Crystal  Space group  System  Theory  Remark  Result  observed
CdZn3S2Se2  Amm2  -  r²SCAN+rVV10  -  calculated band gap 1.65 eV  -
PbLiBr$_{3}$  P2$_{1}$/m  -  DFT (PBEsol)  -  transverse speed of sound in a polycrystal 0.926 km/s; elastic Debye temperature 97.49 K  -
Sr$_{3}$STe$_{2}$  P$\bar{3}$m1  -  mTASK  -  hole mass (harmonic mean over directions) 0.536 m_e  -
Sn$_{2}$K$_{2}$PSb  P3m1  -  MS2  -  energy of formation -0.33 eV per atom  -
CaMg3Te4  P-43m  -  PET-OMat-S (machine-learned potential)  -  mean lattice thermal conductivity at 300 K 3.551 W/(m K); mean lattice thermal conductivity at 300 K with a single isotope of each element 3.625 W/(m K)  -
Ca2PbI6  C2/m  -  vdW-DF2  doubtful  hole mass (harmonic mean over directions) 1.186 m_e  -
GaAlAsSb  Pmm2  -  r2SCAN meta-GGA  -  lattice constant a 4.184 Å; lattice constant b 4.189 Å; lattice constant c 5.917 Å; density 4.698 g/cm³; mean distance to the nearest neighbour 2.529 Å; shortest distance from Ga to its first shell of neighbours 2.509 Å  -
Zn$_{2}$Cd$_{2}$Se$_{3}$Te  C2  -  PBE0  -  calculated band gap 2.33 eV  -
La3InC  Pm-3m  -  r2SCAN meta-GGA  -  lattice constant a 5.255 Å; density 6.221 g/cm³; mean distance to the nearest neighbour 2.845 Å; mean distance from In to its 12 nearest neighbours 3.716 Å  a = 5.2 Å (powder X-ray diffraction)
Ti2CuPd5  I4/mmm  -  HSEsol  -  density of states within about 0.2 eV of the Fermi level 0.277 states/eV per atom; spin polarisation near the Fermi level 79.79 %; largest spin moment on one atom 0.636 μB  -
PbSiCSn  R3m  -  HSE06 hybrid DFT  -  lowest optical phonon at the zone centre (negative if imaginary) 20.86 cm⁻¹  -
CdMgSeTe  I2$_{1}$2$_{1}$2$_{1}$  -  DFT (PBEsol)  -  energy of formation -0.73 eV per atom  -
Cu2GaScS4  I-42m  -  MVS  -  hole mass (harmonic mean over directions) 1.409 m_e  -
GaNaGeSe$_{2}$S$_{2}$  C2  -  HSE06 hybrid DFT  -  calculated band gap 3.45 eV  -
Ga$_{3}$Al$_{2}$P$_{2}$Bi$_{3}$  R3m  -  r2SCAN meta-GGA  -  density of states within about 0.2 eV of the Fermi level 0.037 states/eV per atom  -
LaZnAl3  I-4m2  -  MACE-MPA-0 (machine-learned potential)  -  energy of formation -0.40 eV per atom  -
Co$_{3}$PtRu$_{2}$Ta$_{2}$  C2/m  -  r2SCAN meta-GGA  -  density 14.49 g/cm³; mean distance to the nearest neighbour 2.643 Å; lattice constant a 9.096 Å; lattice constant b 5.385 Å; lattice constant c 5.357 Å; β of the conventional cell 125.1 °  -
HfTi$_{3}$C$_{2}$N$_{2}$  Cmmm  -  r²SCAN-L  -  density of states within about 0.2 eV of the Fermi level 0.334 states/eV per atom  -
ZnCo$_{4}$V$_{3}$  R$\bar{3}$m  -  r²SCAN+rVV10  -  density of states within about 0.2 eV of the Fermi level 0.601 states/eV per atom; spin polarisation near the Fermi level 98.73 %; largest spin moment on one atom 1.420 μB  -
Sn2Zn2S2TeSe  Pm  -  rVV10  -  mean electron mass 0.26 electron masses  -
Hf$_{2}$Ge  I4/mcm  -  DFT-LDA  -  volume 18.3 Å³ per atom  -
In2N  P63mc  on the lattice of Sc2N  r²SCAN+SOC  -  density of states within about 0.2 eV of the Fermi level 0.211 states/eV per atom  -
RaCaSe2  R-3m, no. 166  with the lattice vectors of RaPbSe2  HISS  -  calculated band gap 3.21 eV  -
lithium hexahydridoplatinate(IV)  Fm$\bar{3}$m  +3.6% (001) biaxial strain, out-of-plane dimension fixed  r2SCAN meta-GGA  without LO-TO splitting  top optical phonon 2194 cm⁻¹  -